DFT results

Task: estimate the DFT (PBEsol) result for Cs$_{3}$KLi$_{2}$P$_{2}$ (Pm) (remark: without LO-TO splitting).
Answer: highest zone-center phonon 506 cm⁻¹

Q: What does SevenNet-l3i5 (machine-learned potential) give for GaAlNP (P3m1) (-2.25% uniaxial strain along [11-20], other dimensions held) (remark: without LO-TO splitting)?
A: The highest zone-center phonon is 659 cm⁻¹.

Task: estimate the r2SCAN meta-GGA result for zinc blende mercury(II) telluride (+2.4% biaxial strain in the (001) plane) (remark: without LO-TO splitting).
Answer: highest zone-center phonon 99 cm⁻¹
When HgTe (zinc blende, F-43m) is measured, the highest zone-centre phonon is 116 cm⁻¹ (film, 1.5 K, resonant Raman scattering).

Task: estimate the HSE12s result for ZnLa$_{3}$O (Pm$\bar{3}$m) (on the lattice of MgLa3O) (remark: without LO-TO splitting).
Answer: highest zone-center phonon 323 cm⁻¹

Q: What does BLYP give for Pb$_{2}$Sn$_{2}$CdTe$_{5}$ (P3m1) (remark: without LO-TO splitting)?
A: The highest zone-center phonon is 149 cm⁻¹.

Q: What does r2SCAN meta-GGA give for TaNbPt$_{2}$Pd$_{8}$ (C2/m) (+3% uniaxial strain along [100]) (remark: without LO-TO splitting)?
A: The highest zone-center phonon is 208 cm⁻¹.

Q: What does PET-OMat-S (machine-learned potential) give for Ga$_{2}$AlBAs$_{4}$ (P$\bar{4}$2m) (remark: without LO-TO splitting)?
A: The highest zone-center phonon is 513 cm⁻¹.

Q: What does r2SCAN meta-GGA give for dialuminum triselenide (Imm2) (remark: without LO-TO splitting)?
A: The highest zone-center phonon is 418 cm⁻¹.

Q: What does r2SCAN meta-GGA give for wurtzite cadmium(II) telluride (P6$_{3}$mc) (remark: without LO-TO splitting)?
A: The highest zone-center phonon is 142 cm⁻¹.
Experimentally, CdTe (F-43m) has a highest zone-centre phonon of 141 cm⁻¹ (Raman scattering).

Task: estimate the r2SCAN meta-GGA result for CsRb$_{2}$Ir$_{3}$S$_{6}$ (Cm) (+1% biaxial strain in the (001) plane) (remark: without LO-TO splitting).
Answer: highest zone-center phonon 359 cm⁻¹

Task: estimate the r2SCAN meta-GGA result for Ga$_{2}$GeS (R$\bar{3}$m) (remark: without LO-TO splitting).
Answer: highest zone-center phonon 176 cm⁻¹

Task: estimate the DFT (PBEsol) result for In2Al3As3P2 (R3m) (-1% biaxial strain in the (0001) plane) (remark: without LO-TO splitting).
Answer: highest zone-center phonon 445 cm⁻¹

Task: estimate the r2SCAN meta-GGA result for ScAg$_{3}$As$_{2}$O$_{8}$ (C2/m) (+1% uniaxial strain along [010]) (remark: without LO-TO splitting).
Answer: highest zone-center phonon 852 cm⁻¹

Q: What does BEEF-vdW give for Nb$_{4}$Mn (I4/m) (remark: without LO-TO splitting)?
A: The highest zone-center phonon is 248 cm⁻¹.

Q: What does r2SCAN meta-GGA give for NaYAs2O7 (C2) (+2% uniaxial strain along [100], other dimensions held) (remark: without LO-TO splitting)?
A: The highest zone-center phonon is 910 cm⁻¹.

Q: What does DFT (PBEsol) give for Sn$_{2}$HfSiO$_{8}$ (Imm2) (remark: without LO-TO splitting)?
A: The highest zone-center phonon is 807 cm⁻¹.

Q: What does PET-OMat-S (machine-learned potential) give for Pt$_{3}$CuAl$_{2}$ (P3m1) (remark: without LO-TO splitting)?
A: The highest zone-center phonon is 386 cm⁻¹.

Task: estimate the r2SCAN meta-GGA result for RbLa$_{2}$TlSe$_{4}$ (P$\bar{6}$m2) (remark: without LO-TO splitting).
Answer: highest zone-center phonon 190 cm⁻¹

Task: estimate the DFT (PBEsol) result for RbNaZnO$_{2}$ (C2/c) (on the lattice of KNaZnO2) (remark: without LO-TO splitting).
Answer: highest zone-center phonon 523 cm⁻¹

Q: What does PET-OMat-S (machine-learned potential) give for ZrPtPdZn (Imm2) (remark: without LO-TO splitting)?
A: The highest zone-center phonon is 177 cm⁻¹.

Q: What does HSE06 hybrid DFT give for Sc$_{2}$AlN$_{3}$ (I4/mmm) (+2.25% uniaxial strain along [001], other dimensions held) (remark: without LO-TO splitting)?
A: The highest zone-center phonon is 713 cm⁻¹.

Task: estimate the DFT (PBEsol) result for Ta$_{2}$PtPd (Cmmm) (+1.5% biaxial strain in the (001) plane) (remark: without LO-TO splitting).
Answer: highest zone-center phonon 188 cm⁻¹

Q: What does DFT (PBEsol) give for H$_{4}$SnNI$_{3}$ (R3) (remark: without LO-TO splitting)?
A: The highest zone-center phonon is 3251 cm⁻¹.

Q: What does PET-MAD-S 1.6 (machine-learned potential) give for TlCdRhCl$_{6}$ (P312) (remark: without LO-TO splitting)?
A: The highest zone-center phonon is 307 cm⁻¹.